First-principles data

We ran r2SCAN+rVV10 on tetragonal ZrOS (No. 129) and found that its V/N is 14 Å^3/atom. In experiments on ZrOS (P213), the volume is 15.40 Å³/atom (diffraction). When Ta2VSe6 (P-31m) is calculated with r2SCAN+rVV10, the V/N is 22 Å^3/atom. We ran r²SCAN on orthorhombic Mn6FeCo5 (No. 71) and found that its V/N is 12 Å^3/atom. We ran r²SCAN on orthorhombic LiSc4Ge4 (No. 62) and found that its V/N is 19 Å^3/atom. We ran r2SCAN+rVV10 on orthorhombic LiHgCl3 (No. 62) and found that its V/N is 23 Å^3/atom. We ran r2SCAN+rVV10 on orthorhombic Ti2Zn3Al3 (No. 47) and found that its V/N is 15 Å^3/atom. When orthorhombic CuAuS (No. 67) is calculated with HSE, the V/N is 23 Å^3/atom. We ran r²SCAN on LaNiCuGe2 (P4/nmm) and found that its V/N is 18 Å^3/atom.